| Compound | Space group | System | Theory | Remark | Result | measured |
|---|---|---|---|---|---|---|
| SnGeS4 | P-3m1, no. 164 | keeping the SnGeSe4 lattice | rVV10 | - | mean distance to the closest neighbouring atom 2.623 angstrom; ⟨dNN⟩ (S site, 3-fold coordination) 2.623 angstrom | - |
| TiPrO3 | R-3c, no. 167 | biaxially strained by +2% in the (0001) plane | PBE | - | out-of-plane strain normal to (0001) -2.483 % | - |
| TaNb4N5 | P-6m2, no. 187 | +1% axial strain in the [0001] direction | PET-OMAD-S (machine-learned potential) | - | average volume per atom 11 Å3/atom | - |
| FeTiTe4 | P2/m, no. 10 | biaxially strained by -3% in the (100) plane | rVV10 | - | lattice parameter along the a axis 6.686 angstrom; unit cell dimension b 3.728 angstrom; lattice constant c 6.259 angstrom; crystal density 6.537 g cm⁻³; mean distance to the closest neighbouring atom 2.673 angstrom; d_min(Fe–first shell) 2.636 angstrom | - |
| BaSrHf2O6 | P4/mmm | +1% biaxial strain in the (001) plane | PBE | - | lattice parameter along the a axis 4.227 angstrom; lattice constant c 8.332 angstrom; crystal density 7.563 g cm⁻³; mean distance to the closest neighbouring atom 2.266 angstrom; d_min(O–first shell) 2.058 angstrom; distance from O to its farthest first-shell neighbor 2.113 angstrom | - |
| half-Heusler AuMnSb | - | keeping the MnPtSb lattice | PBEsol | - | mean density of states in a window of roughly ±0.2 eV centred on EF 0.497 states/eV per atom; mean Fermi velocity ⟨vF⟩ 4.709 10⁵ m/s; spin polarization near the Fermi level -45.76 %; highest spin moment of any atom 3.972 μB | unstrained AuMnSb (F-43m): ordered moment = 4.2 μB (for Mn) |
| AgMo | Cmmm, no. 65 | (010) biaxial strain, ε∥ = +2.4%, ε⊥ = 0 | PBEsol | - | mean density of states in a window of roughly ±0.2 eV centred on EF 0.725 states/eV per atom; mean Fermi velocity ⟨vF⟩ 5.335 10⁵ m/s; E(ε) − E(0) 20.06 meV/atom; average in-plane stress (tensile positive) 8.319 GPa | - |
| Cr4BaO8 | R-3, no. 148 | - | r²SCAN | - | highest spin moment of any atom 2.950 μB | - |
| In2Al3P4As | R3m | - | r²SCAN | without LO-TO splitting | ω_max(Γ) 465 cm-1 | - |
| GaNiPtRe | F-43m, no. 216 | - | PBEsol | not the ground state | mean density of states in a window of roughly ±0.2 eV centred on EF 1.223 states/eV per atom; mean Fermi velocity ⟨vF⟩ 2.455 10⁵ m/s; highest spin moment of any atom 0.000 μB | - |
| ZnCuO2 | C2/m, no. 12 | - | r²SCAN | - | formation energy from the elements -1.0 eV atom⁻¹ | - |
| SnAuCe | P63mc, no. 186 | - | PBEsol | - | net spin moment 0.3 μB/atom | - |
| TlIr2Ge2 | P-3m1, no. 164 | - | PET-OMat-S (machine-learned potential) | - | average volume per atom 19 Å3/atom | - |
| Ti2Al3 | R-3m, no. 166 | - | SevenNet-l3i5 (machine-learned potential) | - | formation energy from the elements -0.1 eV atom⁻¹ | - |
| AlGaN2 | Cm, no. 8 | (010) biaxial strain, ε∥ = +2%, ε⊥ = 0 | PBE | - | mean distance to the closest neighbouring atom 1.942 angstrom; d_min(Ga–first shell) 1.975 angstrom; distance from Ga to its farthest first-shell neighbor 2.008 angstrom | - |
| HfBaGe2Cl | Cc, no. 9 | - | PBEsol | - | calculated bandgap 0.0 eV | - |
| Nb2CN | Pmmm, no. 47 | +2.25% axial strain in the [010] direction | MACE-MPA-0 (machine-learned potential) | - | E(ε) − E(0) 3.885 meV/atom; σ_uniaxial (tensile > 0) 4.891 GPa | - |
| W2SSeTe2 | P3m1 | - | rev-vdW-DF2 | without LO-TO splitting | ω_max(Γ) 382 cm-1 | - |
| ZnO | F-43m | - | Tersoff (force field) | - | energy relative to wurtzite 0.00 meV/atom | - |
| Cu2GaScO4 | P-3m1 | - | HSE06 | - | calculated minimum vertical band gap 3.653 eV | - |
| Ti3MoSi8 | C222 | - | PBE | - | mean density of states in a window of roughly ±0.4 eV centred on EF 0.318 states/eV per atom | - |
| Bi2Al2Pb3BaO12 | I4mm, no. 107 | - | PBEsol | doubtful | mean density of states in a window of roughly ±0.4 eV centred on EF 0.102 states/eV per atom | - |
| HfSr2SiO6 | P4/mmm, no. 123 | at p = 5 GPa | PBEsol | - | calculated bandgap 3.8 eV | - |
| PrBaLiTeO6 | F-43m, no. 216 | - | PBE | doubtful | net spin moment 0.2 μB/atom | - |